First-principles data

fluorite TiO$_{2}$ [Fm$\bar{3}$m] | SevenNet-l3i5 (machine-learned potential) | shear modulus (Hill average) 64.26 GPa | Young's modulus (Hill average) 177.8 GPa | elastic constant C11 541.0 GPa | elastic constant C12 112.3 GPa | elastic constant C44 19.71 GPa | Poisson's ratio (Hill average) 0.384; vs lab value: TiO2 (rutile, P42/mnm): shear modulus 108.1 GPa (isotropic polycrystalline average), Poisson's ratio 0.278; TiO2 (tetragonal): Young's modulus 283 GPa
TiSnPt2S8 [C2/m] | MACE-MPA-0 (machine-learned potential) | shear modulus (Hill average) 20.33 GPa | Young's modulus (Hill average) 52.58 GPa
HgSO4 [Pmn21], on the lattice of CdSO4 | DFT-PBEsol | shear modulus (Hill average) 22.23 GPa | Young's modulus (Hill average) 61.31 GPa
Al$_{3}$NPAs [P3m1] | PET-OMat-S (machine-learned potential) | shear modulus (Hill average) 37.44 GPa | Young's modulus (Hill average) 98.38 GPa | elastic constant C11 126.7 GPa | elastic constant C12 62.10 GPa | elastic constant C13 57.57 GPa | elastic constant C33 198.0 GPa
NiCoGeSi [Pm] | PET-OMat-S (machine-learned potential) | shear modulus (Hill average) 61.43 GPa | Young's modulus (Hill average) 163.3 GPa
rock-salt CaO [Fm-3m] | rigid-ion Morse (force field) | shear modulus (Hill average) 65.91 GPa | Young's modulus (Hill average) 167.2 GPa | elastic constant C11 269.2 GPa | elastic constant C12 45.59 GPa | elastic constant C44 45.59 GPa; vs lab value: shear modulus 80.59 GPa (B1), Young's modulus 200 GPa (ceramic), C11 221.89 GPa (rock salt, 298 K, sound velocities), C12 59 GPa (NaCl type, single crystal, 298 K), C44 80.6 GPa (lime, single crystal, 298 K)
rock-salt LaN [Fm-3m] | DFT-PBEsol | shear modulus (Hill average) 69.24 GPa | Young's modulus (Hill average) 176.2 GPa | elastic constant C11 219.9 GPa | elastic constant C12 84.01 GPa | elastic constant C44 70.10 GPa | Poisson's ratio (Hill average) 0.273
germanane (GeH) [P$\bar{3}$m1] | DFT (LDA) | shear modulus (Hill average) 22.12 GPa | Young's modulus (Hill average) 52.53 GPa | elastic constant C11 113.6 GPa | elastic constant C12 32.00 GPa | elastic constant C13 9.68 GPa
Er$_{2}$Si$_{2}$O$_{7}$ [C2/m] | rigid-ion Morse (force field) | shear modulus (Hill average) 68.22 GPa | Young's modulus (Hill average) 177.4 GPa | Poisson's ratio (Hill average) 0.300 | longitudinal speed of sound in a polycrystal 6.388 km/s | transverse speed of sound in a polycrystal 3.412 km/s | elastic Debye temperature 483.2 K; vs lab value: Young's modulus 182 GPa (beta (type C), ceramic, 300 K, nanoindentation)
Ca$_{3}$BN$_{2}$Br$_{3}$ [R32] | PET-MAD-S 1.6 (machine-learned potential) | shear modulus (Hill average) 12.56 GPa | Young's modulus (Hill average) 31.30 GPa | elastic constant C11 42.35 GPa | elastic constant C12 11.82 GPa | elastic constant C13 11.50 GPa | elastic constant C33 31.98 GPa
AlIn$_{2}$P$_{3}$ [I$\bar{4}$m2] | GFN1-xTB (tight binding) | shear modulus (Hill average) 27.84 GPa | Young's modulus (Hill average) 73.76 GPa | elastic constant C11 114.6 GPa | elastic constant C12 41.04 GPa | elastic constant C13 58.02 GPa | elastic constant C33 88.55 GPa
Ta$_{5}$HfC$_{6}$ [P$\bar{3}$m1] | PET-OMat-S (machine-learned potential) | shear modulus (Hill average) 184.1 GPa | Young's modulus (Hill average) 458.1 GPa | elastic constant C11 532.9 GPa | elastic constant C12 165.9 GPa | elastic constant C13 198.3 GPa | elastic constant C33 495.6 GPa
cubic InP [F$\bar{4}$3m] | DFT-PBEsol | shear modulus (Hill average) 32.08 GPa | Young's modulus (Hill average) 82.91 GPa | energy relative to the R-3m structure -94.80 meV/atom; vs lab value: shear modulus 34.3 GPa (isotropic average of measured elastic constants), Young's modulus 89 GPa
InFe$_{3}$ [Pm$\bar{3}$m] | PET-OMat-S (machine-learned potential) | shear modulus (Hill average) 53.70 GPa | Young's modulus (Hill average) 140.8 GPa | elastic constant C11 152.4 GPa | elastic constant C12 109.6 GPa | elastic constant C44 97.59 GPa | Poisson's ratio (Hill average) 0.311
Zn5STe4 [R3m] | SevenNet-l3i5 (machine-learned potential) | shear modulus (Hill average) 19.62 GPa | Young's modulus (Hill average) 51.75 GPa | elastic constant C11 78.97 GPa | elastic constant C12 35.70 GPa | elastic constant C13 28.25 GPa | elastic constant C33 86.60 GPa
TiAlAs2 [P-4m2] | SevenNet-l3i5 (machine-learned potential) | shear modulus (Hill average) 13.02 GPa | Young's modulus (Hill average) 36.74 GPa | elastic constant C11 82.91 GPa | elastic constant C12 51.21 GPa | elastic constant C13 66.13 GPa | elastic constant C33 99.71 GPa
SnCdCu$_{2}$O$_{4}$ [P$\bar{3}$m1] | MACE-MPA-0 (machine-learned potential) | shear modulus (Hill average) 25.06 GPa | Young's modulus (Hill average) 69.35 GPa | elastic constant C11 130.3 GPa | elastic constant C12 58.37 GPa | elastic constant C13 83.04 GPa | elastic constant C33 235.2 GPa
ZrSi$_{5}$C$_{6}$ [P31m] | PET-OMAD-S+D3(BJ) (machine-learned potential) | shear modulus (Hill average) 121.2 GPa | Young's modulus (Hill average) 303.6 GPa | elastic constant C11 370.7 GPa | elastic constant C12 152.1 GPa | elastic constant C13 97.45 GPa | elastic constant C33 406.7 GPa
B1 BaTe | DFT-PBEsol | shear modulus (Hill average) 18.08 GPa | Young's modulus (Hill average) 45.69 GPa | elastic constant C11 79.30 GPa | elastic constant C12 8.65 GPa | elastic constant C44 11.15 GPa
Ge$_{3}$Hf$_{3}$N$_{8}$ [Imm2] | PET-MAD-S 1.6 (machine-learned potential) | shear modulus (Hill average) 92.30 GPa | Young's modulus (Hill average) 236.9 GPa | Poisson's ratio (Hill average) 0.283 | longitudinal speed of sound in a polycrystal 5.928 km/s | transverse speed of sound in a polycrystal 3.259 km/s | elastic Debye temperature 474.9 K
Al$_{2}$InN$_{3}$ [P3m1], at the lattice parameters of GaAl$_{2}$N$_{3}$ | MACE-MPA-0 (machine-learned potential) | shear modulus (Hill average) 65.67 GPa | Young's modulus (Hill average) 181.0 GPa | elastic constant C11 357.1 GPa | elastic constant C12 193.2 GPa | elastic constant C13 163.3 GPa | elastic constant C33 491.4 GPa
MnBa$_{2}$HgO$_{4}$ [P4/mmm] | SevenNet-l3i5 (machine-learned potential) | shear modulus (Hill average) 21.60 GPa | Young's modulus (Hill average) 52.51 GPa | elastic constant C11 100.6 GPa | elastic constant C12 42.89 GPa | elastic constant C13 9.71 GPa | elastic constant C33 25.74 GPa
Ta2MoS8 [Cmmm] | PET-OMAD-S (machine-learned potential) | shear modulus (Hill average) 29.90 GPa | Young's modulus (Hill average) 81.09 GPa
WTiHf$_{2}$Si$_{8}$ [C222] | PET-OMAD-S (machine-learned potential) | shear modulus (Hill average) 108.0 GPa | Young's modulus (Hill average) 262.1 GPa
WTaCN [P31m] | PET-OMAD-S (machine-learned potential) | shear modulus (Hill average) 222.5 GPa | Young's modulus (Hill average) 548.8 GPa | elastic constant C11 604.7 GPa | elastic constant C12 198.1 GPa | elastic constant C13 181.0 GPa | elastic constant C33 772.0 GPa
InN [P63/mmc] | GFN1-xTB (tight binding) | shear modulus (Hill average) 24.92 GPa | Young's modulus (Hill average) 69.40 GPa | energy relative to the wurtzite structure 360.9 meV/atom | Poisson's ratio (Hill average) 0.393
Cd$_{2}$SeTe [P$\bar{4}$m2] | bond-order (force field) | shear modulus (Hill average) 18.79 GPa | Young's modulus (Hill average) 49.28 GPa | energy relative to the P3m1 structure -10.01 meV/atom
TaScO$_{4}$ [I$\bar{4}$m2] | MACE-MPA-0 (machine-learned potential) | shear modulus (Hill average) 55.52 GPa | Young's modulus (Hill average) 149.8 GPa | elastic constant C11 337.2 GPa | elastic constant C12 103.9 GPa | elastic constant C13 116.4 GPa | elastic constant C33 189.5 GPa
BAlAsSb [R3m] | PET-OMat-S (machine-learned potential) | shear modulus (Hill average) 50.52 GPa | Young's modulus (Hill average) 124.1 GPa | elastic constant C11 146.5 GPa | elastic constant C12 39.86 GPa | elastic constant C13 34.20 GPa | elastic constant C33 177.7 GPa
vacancy-ordered double perovskite Rb2TiCl6 [Fm-3m] | SevenNet-0 (machine-learned potential) | shear modulus (Hill average) 3.43 GPa | Young's modulus (Hill average) 9.24 GPa | elastic constant C11 13.05 GPa | elastic constant C12 8.49 GPa | elastic constant C44 4.51 GPa | Poisson's ratio (Hill average) 0.346
PbCNi$_{3}$ [Pm$\bar{3}$m], at the lattice parameters of MgCNi$_{3}$ | MACE-MPA-0 (machine-learned potential) | shear modulus (Hill average) 87.28 GPa | Young's modulus (Hill average) 236.5 GPa | elastic constant C11 415.4 GPa | elastic constant C12 200.1 GPa | elastic constant C44 75.84 GPa | Poisson's ratio (Hill average) 0.355
AlScP$_{2}$ [R$\bar{3}$m] | PET-OMAD-S (machine-learned potential) | shear modulus (Hill average) 50.85 GPa | Young's modulus (Hill average) 131.1 GPa | elastic constant C11 176.5 GPa | elastic constant C12 63.62 GPa | elastic constant C13 70.72 GPa | elastic constant C33 170.9 GPa